{"formula": "rock-salt BiPu", "xc": "PBEsol+SOC", "remark": "not the ground state", "DOS within ~0.2 eV of E_F [states/eV per atom]": 3.671, "largest on-site spin moment [μ_B]": 4.729, "largest single-atom μ_orb (magnitude) [μ_B]": 2.993, "experimental value": "ordered moment = 0.5 μB (for Pu)"}
{"formula": "GaHf2Mn3", "sg": "P6_3/mmc", "case": "(10-10)-oriented surface, 4.2 Å thick", "xc": "DFT-r2SCAN", "electron work function [eV]": 4.27}